DFT results

| compound | symmetry | case | functional | remark | result | experiment |
|---|---|---|---|---|---|---|
| orthorhombic FeB4 | - | - | r²SCAN | the magnetic order is undecided | maximum atomic magnetic moment μ_max 0.13 μB; magnetic polarization J 0.06 T; magnitude of the spin polarisation P at the Fermi energy 58 %; min(E_non-FM) − EFM 2 meV per magnetic atom | - |
| Cu2ZnGeTeS3 | Cm | - | HSE | - | calculated minimum vertical gap between the valence and conduction bands 1.13 eV | - |
| VCoB3 | Cmcm | - | r²SCAN | - | mean atomic volume 7.7 Å^3/atom | volume = 7.95 Å³/atom (diffraction) |
| TaGaAl2 | I4/mmm | (110)-oriented surface | r²SCAN | - | work function Φ 3.96 eV | - |